Task: estimate the SevenNet-l3i5 (machine-learned potential) result for Sc2InAl2N5 (Immm) (at 1.5 GPa).
Answer: volume 10.8 A^3/atom

Q: What does SevenNet-0 (machine-learned potential) give for cubic RuWMo<sub>2</sub> (Fm-3m, cubic)?
A: The volume is 15.5 A^3/atom.

Task: estimate the SevenNet-l3i5 (machine-learned potential) result for cubic double perovskite ScPb<sub>2</sub>SbO<sub>6</sub>.
Answer: volume 13.7 A^3/atom

Task: estimate the MACE-MPA-0 (machine-learned potential) result for orthorhombic InGaZnO<sub>4</sub> (Imma, orthorhombic) (initial space group Imma (variant 1)).
Answer: volume 12.0 A^3/atom

Task: estimate the WC result for hexagonal Ag<sub>3</sub>Sn (P-6m2, hexagonal) (pressurized to 5 GPa).
Answer: volume 17.8 A^3/atom
In experiments on Ag3Sn (Pmmn) at ambient pressure, the volume is 18.49 Å³/atom (diffraction).

Task: estimate the PBE+D3(BJ) result for WMo2ReS8 (Pmm2, No. 25) (+3% uniaxial strain along [100]).
Answer: volume 17.5 A^3/atom

Q: What does PBE give for cubic ordered In<sub>0.75</sub>Ga<sub>0.25</sub>Sb (P-43m, cubic)?
A: The volume is 34.8 A^3/atom.

Q: What does PET-MAD-S 1.6 (machine-learned potential) give for Ga4P3As (Amm2) (at 6 GPa)?
A: The volume is 19.5 A^3/atom.

Q: What does PBEsol give for NbTaAl6 (Cmmm)?
A: The volume is 15.6 A^3/atom.

Q: What does LDA give for orthorhombic Sn<sub>2</sub>CSi<sub>5</sub> (Cmm2, orthorhombic)?
A: The volume is 20.0 A^3/atom.

Task: estimate the PBEsol result for trigonal ordered Si<sub>0.5</sub>Sn<sub>0.5</sub> (P3m1, trigonal).
Answer: volume 26.8 A^3/atom

Q: What does PBEsol give for Si2CGe (P3m1)?
A: The volume is 15.1 A^3/atom.

Task: estimate the PBE result for In3PAsSb (Cm) (+0.75% biaxial strain in the (001) plane).
Answer: volume 30.9 A^3/atom

Task: estimate the GFN1-xTB (tight binding) result for wurtzite BeTe (P6<sub>3</sub>mc, hexagonal) (-0.75% equibiaxial strain in (0001)).
Answer: volume 21.2 A^3/atom

Q: What does PW91 give for Pb2SnCd2Se5 (R3m)?
A: The volume is 26.9 A^3/atom.

Q: What does PET-OMAD-S+D3(BJ) (machine-learned potential) give for monoclinic ordered WSe<sub>1.5</sub>S<sub>0.5</sub> (Cm, monoclinic)?
A: The volume is 18.3 A^3/atom.